Simulation summary

[GAM] hexagonal Hf5Si4 (space group No. 193), arsenic substituting for silicon (As_Si) (8-fold site), 6.25% As: N(E) within ~0.4 eV of E_F = 0.411 states/eV per atom
[r2SCAN+D3(BJ)] orthorhombic TaNbMo2S8 (space group No. 25), neutral molybdenum monovacancy (V_Mo) (site 1 of 2), 24-atom cell: N(E) within ~0.4 eV of E_F = 0.646 states/eV per atom
[DFT-r2SCAN] tetragonal Ta2WMo3N4 (space group No. 99): N(E) within ~0.4 eV of E_F = 0.290 states/eV per atom
[DFT-r2SCAN] tetragonal Ta5W3 (space group No. 123), neutral antisite tungsten on the tantalum sublattice (W_Ta) (site 1 of 3), 32-atom cell: N(E) within ~0.4 eV of E_F = 0.837 states/eV per atom
[r2SCAN+SOC] monoclinic Zr2WMoC4 (space group No. 10), neutral carbon monovacancy (V_C) (next to 1 Mo, 2 W and 3 Zr), 32-atom cell: N(E) within ~0.4 eV of E_F = 0.309 states/eV per atom
[DFT-r2SCAN] LTO La2NiO4: N(E) within ~0.4 eV of E_F = 0.055 states/eV per atom, DOS spin polarization near E_F = -79.85 %, largest atomic spin magnetic moment = 1.659 μ_B [expt.: ordered moment 1.7 μB (for Ni, roughly, by neutron diffraction)]
[BEEF-vdW] tetragonal Zr5Te4 (space group No. 87): N(E) within ~0.4 eV of E_F = 0.691 states/eV per atom
[HSE06+D3(BJ)] trigonal Hf2TaS5Te (space group No. 156), titanium substituting for hafnium (Ti_Hf) (6-fold site), 1 in 8 (remark: doubtful): N(E) within ~0.4 eV of E_F = 0.273 states/eV per atom
[DFT-HSE06] Ba6NO3F2 (space group C2/m), neutral O vacancy (site 1 of 2), 36-atom cell: N(E) within ~0.4 eV of E_F = 0.211 states/eV per atom
[DFT-HSE06] L12 NbRu3 (space group No. 221), lead substituting for niobium (Pb_Nb), 1 in 8: N(E) within ~0.4 eV of E_F = 0.853 states/eV per atom
[DFT-HSE06] orthorhombic Ba2Pt5Au5 (space group No. 47), calcium substituting for barium (Ca_Ba) (next to 6 Au and 12 Pt), 1 in 4: N(E) within ~0.4 eV of E_F = 0.327 states/eV per atom
[DFT-PBEsol] Sc3PdGa5 (space group P-62m), Pb substituting for Ga (12-fold site), 6.67% Pb: N(E) within ~0.4 eV of E_F = 0.334 states/eV per atom
[DFT-r2SCAN] Ba2Mg3Zn (space group R-3m), neutral H interstitial, 24-atom cell: N(E) within ~0.4 eV of E_F = 0.804 states/eV per atom
[DFT-HSE06] trigonal NiCu5Al4 (space group No. 156) (remark: doubtful: the cells may be in different spin or electronic states, so their differences needn't come from the stated change): N(E) within ~0.4 eV of E_F = 0.330 states/eV per atom
[r2SCAN+rVV10] orthorhombic HfCrCo (space group No. 38), neutral hafnium monovacancy (V_Hf) (next to 5 Co, 7 Cr and 4 Hf), 36-atom cell: N(E) within ~0.4 eV of E_F = 1.039 states/eV per atom
[DFT-HSE06] Pd2Ge (space group I4/mmm), Zn substituting for Ge, 1 in 8: N(E) within ~0.4 eV of E_F = 0.345 states/eV per atom
[WC] trigonal W5Cr3N8 (space group No. 156): N(E) within ~0.4 eV of E_F = 0.502 states/eV per atom, DOS spin polarization near E_F = 22.33 %, largest atomic spin magnetic moment = 1.885 μ_B
[optB88-vdW] Sr2Rh2GeSi (space group P4mm), neutral Rh vacancy, 24-atom cell: N(E) within ~0.4 eV of E_F = 0.600 states/eV per atom
[DFT-r2SCAN] tetragonal Ti6MoFe (space group No. 139), niobium substituting for molybdenum (Nb_Mo), 1 in 4: N(E) within ~0.4 eV of E_F = 1.356 states/eV per atom
[DFT-r2SCAN] Heusler ErAu2In: N(E) within ~0.4 eV of E_F = 1.250 states/eV per atom, DOS spin polarization near E_F = -71.08 %, largest atomic spin magnetic moment = 2.865 μ_B
[DFT-HSE06] tetragonal MoNiAu2 (space group No. 99), neutral antisite nickel on the gold sublattice (Ni_Au) (next to 8 Au and 4 Ni), 32-atom cell: N(E) within ~0.4 eV of E_F = 0.544 states/eV per atom
[DFT (LDA)] hexagonal Ti2Pt3Pd3 (space group No. 194): N(E) within ~0.4 eV of E_F = 0.408 states/eV per atom
[DFT-PBEsol] orthorhombic W7Mo5 (space group No. 65), neutral antisite tungsten on the molybdenum sublattice (W_Mo) (site 2 of 3), 24-atom cell: N(E) within ~0.4 eV of E_F = 0.555 states/eV per atom
[DFT-HSE06] hexagonal Zr5GeSb3 (space group No. 193), gallium substituting for germanium (Ga_Ge), 1 in 4: N(E) within ~0.4 eV of E_F = 0.364 states/eV per atom